Computed values

Compound	Symmetry	Case	Functional	V/N [Å³/atom]	expt.
HfMoN2	P-6	-	PET-OMat-S (machine-learned potential)	11.6	-
MnRh2Si	Fm-3m, #225	-	GGA-PBE	13.5	-
cubic cadmium sulfide	F-43m, #216	+1% isotropic strain within the (001) plane	GGA-PBE	26.2	unstrained CdS (F-43m): volume 24.81 Å³/atom (diffraction)
wurtzite Si0.5Ge0.5	P6_3mc, #186	-	Tersoff (force field)	21.3	-
GdScO3	P3m1	-	GGA-PBEsol	12.4	GdScO3 (Pnma): volume 12.47 Å³/atom (diffraction)
ScInCs2H6	Fm-3m, #225	-	MACE-MPA-0 (machine-learned potential)	19.2	-
AlGa6N7	C2/m, #12	-	GFN1-xTB (tight binding)	11.0	-
titanium orthosilicate	C2, #5	+1.5% axial strain in the [001] direction	GGA-PBEsol	18.5	-
YZr3	Pm-3m	-	r²SCAN	25.1	-
In2SbAs	P-4m2	at 2 GPa	PBEsol+D3(BJ)	29.8	-
In6P2As3Sb	P3m1	-	PET-OMAD-S (machine-learned potential)	22.6	-
Lu2CdSe4	Fd-3m	-	PET-OMat-S (machine-learned potential)	28.2	-